Calculated properties

Crystal	Symmetry	System	Method	Remark	Computed smallest direct gap [eV]	experiment
RbAu3Se2	No. 164	(0001) plane strained biaxially by +1.2%	GW (G0W0 from PBE)	-	2.183	-
HfSiO4	Cmmm	at 6 GPa	revPBE	-	1.955	-
W4SSe6Te	No. 8	-	GFN1-xTB (tight binding)	-	1.417	-
BiSbSeTe2	No. 12	-	DFT-HSE06	doubtful: the step to a band edge, which was taken from another method's bands, may not hold here	0.147	-
W2SSe3	-	sheet	DFT-r2SCAN	-	1.696	-
InGa2AlO6	No. 146	(0001) plane strained biaxially by +0.75%	HSE06@PBE	-	3.962	-
BaTi2O5	No. 5	(100) biaxial strain, ε∥ = -3.6%, ε⊥ = 0	PBEsol+U	-	2.808	-
cubic perovskite BaZrO3	-	optimized from Pm-3m input geometry	optB86b-vdW	-	3.432	smallest direct gap = 4.86 eV (cubic perovskite, UV-visible transmittance)